Calculated properties

Formula	Symmetry	System	Method	Remark	Result	measured
UCo5Si3	P4/mmm	+0.75% biaxial strain in the (001) plane	HISS	-	calculated band-gap energy 0.00 eV	-
Cs2NaFeI6	No. 164	-	PET-OMat-S (machine-learned potential)	-	elastic stiffness c44 0.82 GPa; Poisson's ratio from the Hill-averaged bulk and shear moduli 0.278; longitudinal wave speed cL in a polycrystal 1.400 km/s; speed of sound (shear waves, polycrystal) 0.776 km/s; θD^el 72.23 K	-
Eu3HgSTe3	No. 160	-	PBEsol	-	atomic volume 29.3 Å^3/atom	-
Cs2AgAuSe2	No. 187	-	vdW-DF3-opt1	-	lowest zone-centre optic mode frequency (negative when imaginary) 37.94 cm⁻¹	-
ordered Hf0.75Ti0.25O2	No. 166	at 12 GPa	r²SCAN	-	effective mass of electrons 2.50 m_e	-
In4SnSb2Se	No. 5	-	r²SCAN	-	theoretical density 5.452 g/cm3; nearest-neighbor distance averaged over all atoms 2.793 angstrom	-
SrIn4Ge3	P4/mmm	-	revTPSS	-	calculated band-gap energy 0.00 eV	-
CdAlBr5	Immm	-	TM	-	atomic volume 29.7 Å^3/atom	-
SiSe2	No. 164	-3% uniaxial strain along [11-20]	rev-vdW-DF2	doubtful: the gap is so narrow that the bands may be crossed or inverted	calculated direct band gap 1.045 eV	-
NiS2	No. 186	-	r2SCAN-L	-	N(E) within ~0.2 eV of EF 0.329 states/eV per atom	-
HfZrSi2C4	P3m1	-	HSE06	-	calculated direct band gap 1.504 eV; median optical transition energy 4.782 eV	-
BaAg2SiSe2Te2	No. 42	+3% uniaxial strain along [001]	PBEsol	-	calculated band-gap energy 0.31 eV	-
C4H16Cl4FeN2	P21/c	at 1.5 GPa	LDA+U	-	maximum atom-resolved spin moment 3.604 μB	-
C26H34N4	No. 2	-	rVV10	-	atomic volume 7.9 Å^3/atom	volume = 8.30 Å³/atom (173 K, diffraction)
SrAu2Se2	No. 15	-	HSE06	-	calculated direct band gap 1.276 eV; hole conductivity effective mass (directional harmonic mean) 0.762 m_e	-
ScHSSe	No. 36	+1% biaxial strain in the (010) plane	HSE06+D3(BJ)	-	calculated direct band gap 2.558 eV; hole conductivity effective mass (directional harmonic mean) 0.515 m_e; median optical transition energy 6.096 eV	-
Ir4MgZnHf2	No. 139	-	PET-MAD-S 1.6 (machine-learned potential)	-	elastic stiffness c44 104.0 GPa; Poisson's ratio from the Hill-averaged bulk and shear moduli 0.335; longitudinal wave speed cL in a polycrystal 4.228 km/s; speed of sound (shear waves, polycrystal) 2.107 km/s; θD^el 281.2 K	-
Mo2Co3Al	No. 65	-	r²SCAN	-	atomic volume 12.3 Å^3/atom	-
In4AlN3As2	Cm	-1% uniaxial strain along [010]	r2SCAN+D3(BJ)	-	N(E) within ~0.2 eV of EF 0.072 states/eV per atom	-
La2TiNiO6	R-3	-	PET-OMat-S (machine-learned potential)	without LO-TO splitting	maximum zone-center phonon frequency (no LO-TO splitting) 701 cm⁻¹	-
Pd2NiSn	No. 129	-	r²SCAN	without LO-TO splitting	maximum zone-center phonon frequency (no LO-TO splitting) 224 cm⁻¹	-
NbSbO5	No. 129	on the lattice of NbVO5	HSE06	-	calculated direct band gap 4.407 eV	-
VCu3	P63/mmc	-	PBEsol	not the ground state	lowest zone-centre optic mode frequency (negative when imaginary) 97.82 cm⁻¹	-
Fe2Ni9Pb	P4/mmm	-	rVV10	-	N(E) within ~0.4 eV of EF 0.861 states/eV per atom; spin polarisation near the Fermi level -45.88 %; maximum atom-resolved spin moment 2.939 μB; atomic orbital magnetic moment (most magnetic element) 0.065 μB	-
InWN3	No. 26	+3% biaxial strain in the (001) plane	r2SCANh	-	calculated direct band gap 2.089 eV; median optical transition energy 4.621 eV	-
TiSn2S3Se3	No. 146	+2% uniaxial strain along [11-20], other dimensions held	HSE06+D3	-	nearest-neighbor distance averaged over all atoms 2.520 angstrom; shortest Se–X distance (X in the first shell) 2.639 angstrom; largest Se–ligand distance in the first coordination shell 2.693 angstrom	-
TiPtGe	P42/mmc	-	r²SCAN	-	N(E) within ~0.4 eV of EF 0.610 states/eV per atom; ΔE relative to the F-43m configuration 332.9 meV atom⁻¹	-
Au4Ag4Sn	No. 139	-	HSE06	-	formation energy -0.06 eV per atom	-
C14H14N4O4	No. 2	at 4 GPa	r2SCAN+D3(BJ)	-	lowest zone-centre optic mode frequency (negative when imaginary) 100.9 cm⁻¹	-
K2LiAgBr2Cl2	No. 25	-	PBEsol	-	lowest zone-centre optic mode frequency (negative when imaginary) 30.42 cm⁻¹; onset of the high-absorption region (α ≥ 10/μm) 4.056 eV; optical reflectivity at a wavelength of 589 nm 9.714 %; RI at 589 nm 1.906; k at 589 nm 0.000; RI at 193 nm 2.258	-
Mn5Co6Ga	No. 65	-	MACE-MPA-0 (machine-learned potential)	-	Voigt–Reuss–Hill shear modulus 102.1 GPa; Young's modulus (Voigt–Reuss–Hill average) 257.4 GPa; Poisson's ratio from the Hill-averaged bulk and shear moduli 0.261; longitudinal wave speed cL in a polycrystal 6.231 km/s; speed of sound (shear waves, polycrystal) 3.546 km/s; θD^el 514.0 K	-
HfNiSi3	No. 10	+1.6% biaxial strain in the (100) plane	r²SCAN	-	N(E) within ~0.2 eV of EF 0.186 states/eV per atom; E(ε) − E(0) 7.842 meV atom⁻¹; avg. in-plane stress (+ = tension) 5.232 GPa	-